crystal, space group, case, theory, remark, result, experiment
Re1 S2 Se2 Zr1, "P-6m2, #187", -, rev-vdW-DF2, -, volume per atom 21.3 A^3/atom, -
As3 Mo4 P2 W1, "Cm, #8", "under biaxial strain of +2% in the (010) plane, other dimensions fixed", SevenNet-0 (machine-learned potential), -, "strain-induced change in total energy 14.20 meV atom⁻¹; average in-plane normal stress (+ tensile, − compressive) 6.936 GPa", -
Ge2 O8 Si1 Sn1, "P2/m, #10", under +1.12% shear between [001] and [010], rigid-ion Morse (force field), -, strain-induced change in total energy 0.530 meV atom⁻¹; shear stress 1.557 GPa, -
Be2 Cl1 In1 N2, "P-6m2, #187", -, DFT-PBE, -, enthalpy of formation -0.31 eV atom⁻¹, -
Fe2 I1 P1, "R-3m, #166", -, PET-OMat-S (machine-learned potential), without LO-TO splitting, maximum zone-center phonon frequency (no LO-TO splitting) 385 cm^-1, -
tetragonal perovskite SRO, "I4/mcm, #140", "under biaxial strain of -2.4% in the (100) plane, other dimensions fixed", DFT-PBE, -, "D(E) averaged from about 0.2 eV below to about 0.2 eV above E_F 0.484 states/eV per atom; spin polarisation of the electronic states near the Fermi level -23.06 %; maximum local spin moment 0.901 Bohr magnetons; strain-induced change in total energy 19.15 meV atom⁻¹; average in-plane normal stress (+ tensile, − compressive) -10.59 GPa", "unstrained SrRuO3 (Pnma): ordered moment 1.4 μB (for Ru, neutron powder diffraction)"
InN, F-43m, -, AM05, -, energy difference ΔE with respect to the wurtzite phase 10.32 meV atom⁻¹, -
Cd4 Se1 Te3, "Pmm2, #25", under biaxial strain of -3% in the (100) plane, Stillinger-Weber (force field), -, volume per atom 31.2 A^3/atom, -
FeZn3Si2O8, P21/c, -, DFT-r2SCAN, -, net magnetization 0.29 μB per atom, -
zinc-blende gallium(III) arsenide, -, under biaxial strain of -0.75% in the (110) plane, MACE-MPA-0 (machine-learned potential), -, volume per atom 23.4 A^3/atom, unstrained GaAs (F-43m): volume 22.59 Å³/atom (diffraction)
Cs1 Sb2 Se4, "P-1, #2", -, DFT-PBEsol, -, conduction-band effective mass 0.53 m_0, -
6H-silicon carbide, -, -, PBE+D3(BJ), -, volume per atom 10.3 A^3/atom, "volume 10.36 Å³/atom (6-layer polytype, diffraction)"
Ge1 Si5 Ti1 W2, "I4mm, #107", under biaxial strain of +1% in the (001) plane, DFT (LDA), -, D(E) averaged from about 0.2 eV below to about 0.2 eV above E_F 0.245 states/eV per atom, -
In1 Ni2 Sb1, "P21, #4", at a pressure of 9 GPa, DFT (LDA), -, volume per atom 14.7 A^3/atom, -
CoAl (cobalt aluminide), "Pmm2, #25", -, DFT-PBE, -, lattice constant a 3.070 Å; b-axis lattice constant 4.040 Å; c-axis lattice parameter 7.899 Å; calculated density 5.827 g/cm³; average nearest-neighbor distance 2.430 Å; minimum first-shell coordination distance d_min of Al 2.388 Å, "CoAl (cubic, Pm-3m): density 6.04 g/cm³ (theoretical density)"
rock-salt LaAs, Fm-3m, -, DFT-PBE, -, lattice constant a 6.192 Å; calculated density 5.981 g/cm³; average nearest-neighbor distance 3.096 Å; minimum first-shell coordination distance d_min of As 3.096 Å; longest As–X distance (X = first-shell neighbor) 3.096 Å, a = 6.14 Å (rock salt)
B1 Pd5, "I4/mmm, #139", -, DFT-r2SCAN, doubtful: it includes the strain energy of another functional's geometry, enthalpy of formation -0.08 eV atom⁻¹, -
Cu1 Nb1 O3, "R-3c, #167", under biaxial strain of +2% in the (0001) plane, SevenNet-l3i5+D3(BJ) (machine-learned potential), -, volume per atom 11.4 A^3/atom, unstrained Cu1 Nb1 O3 (C2/m): volume 13.54 Å³/atom (diffraction)
cubic perovskite strontium hafnate, -, -, HSE06@PBE, -, computed band gap 5.57 eV, band gap 6.1 eV (cubic perovskite)
CdTiAs2, R3m, -, LAK, doubtful, direction-averaged hole mass m_h (harmonic mean) 0.675 m_0, -
MnO (manganese monoxide), "R-3m, #166", "ε_[11-20] = -2%, uniaxial", DFT-PBEsol, -, direction-averaged hole mass m_h (harmonic mean) 0.706 m_0; maximum local spin moment 4.261 Bohr magnetons; strain-induced change in total energy 2.357 meV atom⁻¹; uniaxial stress σ (positive in tension) -3.537 GPa, "unstrained MnO (NaCl type, rhombohedrally distorted, R-3m): ordered moment 4.7 μB (for Mn)"
Ga1 Mo3 Sn1 Zr3, "R3, #146", "ε_[1-100] = +1.5%, uniaxial", DFT-PBEsol, -, D(E) averaged from about 0.2 eV below to about 0.2 eV above E_F 1.072 states/eV per atom; strain-induced change in total energy 0.862 meV atom⁻¹; uniaxial stress σ (positive in tension) 1.765 GPa, -
Co7 Cu1 Ta4, "C2/m, #12", under biaxial strain of +1% in the (100) plane, EAM (force field), -, "strain-induced change in total energy 2.446 meV atom⁻¹; average in-plane normal stress (+ tensile, − compressive) 2.938 GPa", -
AgCu2In, P4/mmm, -, DFT-PBE, -, volume per atom 15.9 A^3/atom, -